Computed values

Q: What does DFT (PBE) give for monoclinic Al$_{2}$SnWO$_{8}$ [Cm, No. 8] (remark: doubtful)?
A: The CBM effective mass is 2.17 m₀.

Task: estimate the hybrid DFT (HSE06) result for an ultrathin sheet of ZrMoP$_{2}$Cl$_{2}$.
Answer: computed band gap 0.00 eV

Task: estimate the SCAN result for monoclinic NbTa$_{3}$P$_{4}$ [Pm, No. 6].
Answer: near-Fermi-level density of states (DOS, window half-width ≈ 0.2 eV) 0.366 states/eV per atom

Q: What does PBE+D3(BJ) give for TaMo3Se8 [P-6m2] (+1.6% biaxial strain in the (0001) plane, other dimensions held) (remark: doubtful)?
A: The near-Fermi-level density of states (DOS, window half-width ≈ 0.4 eV) is 0.196 states/eV per atom.

Q: What does DFT (r2SCAN) give for cubic SiGa [F$\bar{4}$3m, No. 216]?
A: The atomic volume is 21.9 A^3/atom.

Q: What does GW (G0W0@PBE) give for Pb2ZrTiO6 [P4/mmm]?
A: The computed band gap is 2.54 eV.

Q: What does DFT (PBEsol) give for an ultrathin sheet of WMoO$_{6}$ (both in-plane lattice constants changed by +0.8%)?
A: The hole conductivity effective mass (directional harmonic mean) is 1.199 m₀, the strain energy per atom is 1.241 meV atom⁻¹ and the average in-plane stress (tensile positive) is 1.591 N/m.

Q: What does GFN1-xTB (tight binding) give for Ga4As3Sb [Pmm2]?
A: The elastic Debye temperature θ$_{D}$ is 259.3 K.

Task: estimate the MACE-MPA-0 (machine-learned potential) result for tetragonal Pb$_{2}$STe [P4/mmm, No. 123].
Answer: E$_{f}$ -0.41 eV per atom

Q: What does rVV10 give for orthorhombic BaPbZr$_{2}$O$_{6}$ [Pmm2, No. 25] (uniaxial [001] strain of +1.5%)?
A: The atomic volume is 15.3 A^3/atom.

Q: What does PET-OMat-S (machine-learned potential) give for monoclinic RuPt$_{2}$NiGe$_{4}$ [Pm, No. 6]?
A: The Voigt–Reuss–Hill shear modulus is 52.24 GPa and the VRH-averaged elastic modulus E is 139.9 GPa.

Q: What does DFT (PBEsol) give for orthorhombic Mg$_{2}$SnS$_{3}$ [Immm, No. 71]?
A: The atomic volume is 19.8 A^3/atom.

Task: estimate the MACE-MPA-0 (machine-learned potential) result for orthorhombic GeSnSe$_{4}$ [Imma, No. 74].
Answer: Voigt–Reuss–Hill shear modulus 16.11 GPa, VRH-averaged elastic modulus E 41.56 GPa, polycrystalline Poisson's ratio ν (Hill average) 0.289, isotropic aggregate V$_{P}$ 3.166 km/s, S-wave velocity of the polycrystalline material 1.723 km/s and elastic Debye temperature θ$_{D}$ 193.5 K

Task: estimate the GFN1-xTB (tight binding) result for tetragonal Ge$_{3}$C [P$\bar{4}$m2, No. 115] (uniaxial [100] strain of +2%).
Answer: computed band gap 0.00 eV

Task: estimate the DFT (PBEsol) result for tetragonal Lu$_{2}$NiSiS$_{6}$ [P4/mmm, No. 123].
Answer: crystal density 5.902 g/cm³, mean nearest-neighbour (NN) spacing 2.369 Å, a 4.441 Å, cell parameter along the c axis 8.972 Å and avg. NN distance at the Lu site (12 neighbors) 3.161 Å

Q: What does CHGNet 0.3.0 (machine-learned potential) give for AlN [Fm-3m] (-3% biaxial strain in the (110) plane)?
A: The softest optical mode frequency at q = 0 (negative if unstable) is 301.9 cm^-1.

Task: estimate the DFT (r2SCAN) result for rhombohedral KCd$_{4}$P$_{3}$ [R$\bar{3}$m, No. 166] ((0001) biaxial strain, ε = +3%).
Answer: atomic volume 25.4 A^3/atom
When unstrained KCd4P3 (R-3m) is measured, the volume is 24.20 Å³/atom (200 K, diffraction).

Task: estimate the PBE+D3(BJ) result for trigonal In$_{8}$Te$_{2}$Se$_{3}$S$_{3}$ [P3m1, No. 156].
Answer: E$_{f}$ -0.44 eV per atom

Task: estimate the PET-MAD-S 1.6 (machine-learned potential) result for InGaAl3Sb5 [Imm2].
Answer: Voigt–Reuss–Hill shear modulus 25.04 GPa and VRH-averaged elastic modulus E 64.10 GPa

Task: estimate the PBE+D3(BJ) result for wurtzite CdS [P63mc].
Answer: a 4.148 Å, cell parameter along the c axis 6.758 Å, crystal density 4.765 g/cm³, mean nearest-neighbour (NN) spacing 2.537 Å and smallest separation between any cadmium atom and another atom 2.537 Å
Experiment gives it a = 4.137 Å (wurtzite, 300 K) and a density of 4.82 g/cm³ (greenockite, hexagonal).

Q: What does WC give for cubic barium titanate?
A: The computed band gap is 1.63 eV.
In experiments on it, the band gap is 3.41 eV (thermal gap from high-temperature equilibrium conductivity (above 600 C), conductivity minimum vs PO2).

Task: estimate the rSCAN result for trigonal InGa$_{3}$SeS$_{3}$ [P3m1, No. 156] (uniaxial [0001] strain of -1%).
Answer: computed band gap 1.45 eV

Q: What does DFT (PBE) give for tetragonal HfZrSe$_{4}$ [P$\bar{4}$m2, No. 115] (remark: without LO-TO splitting)?
A: The maximum zone-center phonon frequency (no LO-TO splitting) is 225 cm^-1.

Q: What does DFT (PBEsol) give for an ultrathin sheet of MgB$_{2}$H$_{8}$?
A: The E$_{vac}$ − E$_{VBM}$ is 8.48 eV.